{"formula": "L12-ordered PtFe3", "xc": "vdW-DF-cx", "lattice constant a [angstrom]": 3.689, "observed": "a = 3.727 Å (Cu3Au type (L1_2))"}
{"formula": "spessartine (Al2Mn3Si3O12)", "xc": "PBEsol, at 300 K with vibrations, on the crystal relaxed again in that", "average volume per atom [Å3/atom]": 9.9, "observed": "volume = 9.83 Å³/atom (293 K, diffraction)"}
{"formula": "Cs4Ge(P2Se6)2", "sg": "Pca21", "xc": "GGA-PBEsol", "remark": "it relaxed far from the starting structure", "lattice constant a [angstrom]": 14.739, "lattice parameter b [angstrom]": 7.409, "lattice constant c [angstrom]": 24.521, "observed": "a = 14.327, b = 7.62, c = 24.63 Å (293 K, diffraction, on the paper's own axes)"}
{"formula": "NaSmP2S6", "sg": "P21/c", "xc": "r2SCAN meta-GGA", "average volume per atom [Å3/atom]": 22.3, "observed": "volume = 21.80 Å³/atom (diffraction)"}
{"formula": "zircon-type dysprosium vanadate", "xc": "r2SCAN meta-GGA", "remark": "4f levels left out", "calculated minimum direct band gap [eV]": 3.34, "observed": "band gap = 3.65 eV (powder, diffuse reflectance)"}
{"formula": "NiTa2O6 (nickel tantalate)", "sg": "P42/mnm", "xc": "revPBE", "lattice constant a [angstrom]": 4.816, "lattice constant c [angstrom]": 9.150, "observed": "a = 4.722, c = 9.15 Å (tri-rutile, powder, diffraction)"}
{"formula": "Ag8SnSe6", "sg": "Pmn21", "xc": "MS2", "remark": "it relaxed far from the starting structure", "average volume per atom [Å3/atom]": 22.6, "observed": "volume = 22.80 Å³/atom (diffraction)"}
{"formula": "CdHgSBr", "sg": "Cmmm", "xc": "AM05", "lattice constant a [angstrom]": 9.622, "lattice parameter b [angstrom]": 17.074, "lattice constant c [angstrom]": 5.378}
{"formula": "zinc blende ZnSe", "sg": "F-43m", "xc": "PBE+D3", "bulk elastic modulus [GPa]": 63, "observed": "bulk modulus = 59.5 GPa (cubic, single crystal, 298 K, from single-crystal elastic constants at constant E)"}
{"formula": "3C-silver", "xc": "r2SCAN, at 300 K with vibrations", "average volume per atom [Å3/atom]": 17.6, "observed": "volume = 17.06 Å³/atom (diffraction)"}
{"formula": "vacancy-ordered double perovskite cesium hexabromostannate", "sg": "Fm-3m", "case": "using the r2SCAN-rVV10 relaxed structure", "xc": "r2SCANh", "calculated energy band gap [eV]": 2.32}
{"formula": "bismuthinite (Bi2S3)", "sg": "Pnma", "xc": "RPBE", "remark": "it relaxed far from the starting structure; from a calculation that gave no moduli", "elastic stiffness constant C11 [GPa]": 2.3, "elastic stiffness constant C12 [GPa]": 1.2, "elastic stiffness constant C13 [GPa]": 4.1, "elastic stiffness constant C33 [GPa]": 18.8, "elastic stiffness constant C44 [GPa]": 16.8, "elastic stiffness constant C66 [GPa]": -1.1}
{"formula": "β-gallium oxide", "xc": "optB86b-vdW", "isotropic modulus of rigidity [GPa]": 70.6, "polycrystalline Young's modulus E [GPa]": 185, "ν (polycrystalline)": 0.311, "elastic stiffness constant C11 [GPa]": 215, "elastic stiffness constant C12 [GPa]": 112, "elastic stiffness constant C13 [GPa]": 125, "observed": "shear modulus = 79.9 GPa (single crystal, resonant ultrasound spectroscopy), Young's modulus = 228 GPa (β, Voigt average from measured single-crystal stiffnesses), Poisson's ratio = 0.31 (single crystal, resonant ultrasound spectroscopy)"}
{"formula": "zinc-blende InSb", "sg": "F-43m", "xc": "HSEsol", "calculated minimum direct band gap [eV]": 0.41, "observed": "band gap = 0.17 eV (zinc blende, 300 K, FTIR transmittance)"}
{"formula": "c-hafnium(IV) nitride", "xc": "HSE06+D3", "isotropic modulus of rigidity [GPa]": 162, "polycrystalline Young's modulus E [GPa]": 405, "ν (polycrystalline)": 0.247, "elastic stiffness constant C11 [GPa]": 499, "elastic stiffness constant C12 [GPa]": 151, "elastic stiffness constant C13 [GPa]": 151}
{"formula": "TlSe-type thallium monosulfide", "xc": "HSE06+D3", "average volume per atom [Å3/atom]": 24.9, "observed": "volume = 25.76 Å³/atom (diffraction)"}
{"formula": "Al2Co3Si3O12 garnet", "xc": "B3LYP", "bulk elastic modulus [GPa]": 162}
{"formula": "cubic Laves phase Ir2Lu", "xc": "LAK", "average volume per atom [Å3/atom]": 17.8, "observed": "volume = 17.18 Å³/atom (diffraction)"}
{"formula": "B2 cesium chloride", "xc": "vdW-DF3-opt2", "calculated energy band gap [eV]": 5.24, "observed": "band gap = 8.2 eV"}
{"formula": "Cr2(SO4)3 (chromium(III) sulfate)", "sg": "R-3", "xc": "rVV10", "remark": "in its own antiferromagnetic order", "magnetic moment [μB per atom]": 0.00}
{"formula": "half-Heusler NiTiSb", "xc": "r2SCANh", "calculated energy band gap [eV]": 0.00}
{"formula": "rock-salt NaBr", "sg": "Fm-3m", "xc": "GGA-PBEsol", "high-frequency dielectric constant ε∞": 2.94, "observed": "electronic permittivity = 2.62 (NaCl structure, square of refractive index)"}
{"formula": "BaAl4Se7", "sg": "Pc", "xc": "PBE0", "lattice constant a [angstrom]": 7.687, "lattice parameter b [angstrom]": 6.579, "lattice constant c [angstrom]": 14.888, "lattice parameter β [°]": 120.89}
{"formula": "In4Te3 (tetraindium tritelluride)", "sg": "Pnnm", "case": "using the r2SCAN-rVV10 relaxed structure", "xc": "r2SCAN0", "calculated minimum direct band gap [eV]": 1.18, "observed": "band gap = 0.48 eV"}
{"formula": "Ni3B", "sg": "Pnma", "xc": "r2SCAN meta-GGA", "E_f [eV/atom]": -0.24, "observed": "formation enthalpy = -88.9 kJ/mol, or -0.23 eV/atom (orthorhombic, 298 K)"}
{"formula": "YAG (YAG)", "xc": "LAK", "longitudinal wave velocity vl [km/s]": 8.70, "speed of sound (shear) [km/s]": 5.06, "Debye temp. [K]": 751, "observed": "longitudinal speed of sound = 8.6 km/s (garnet, single crystal), transverse speed of sound = 5.03 km/s (garnet, single crystal), Debye temperature = 750 K (single crystal)"}
{"formula": "copper aluminate spinel", "xc": "optB86b-vdW", "average volume per atom [Å3/atom]": 9.6, "observed": "volume = 9.40 Å³/atom (diffraction)"}
{"formula": "LiFePO4 (lithium iron phosphate)", "sg": "Pnma", "xc": "PBE0", "high-frequency dielectric constant ε∞": 2.90}
{"formula": "Al20V2La", "sg": "Fd-3m", "xc": "r2SCAN meta-GGA", "average volume per atom [Å3/atom]": 16.5, "observed": "volume = 16.99 Å³/atom (diffraction)"}
{"formula": "L12 LaPd3", "sg": "Pm-3m", "xc": "rev-vdW-DF2", "lattice constant a [angstrom]": 4.194, "observed": "a = 4.234 Å (diffraction)"}
{"formula": "alpha-sodium iridate", "xc": "r2SCAN+D4", "remark": "in its own antiferromagnetic order", "magnetic moment [μB per atom]": 0.00}
{"formula": "ZrSe3 (zirconium triselenide)", "sg": "P21/m", "xc": "r2SCAN0", "calculated energy band gap [eV]": 2.20, "observed": "optical gap = 1.25 eV (ZrSe3 type)"}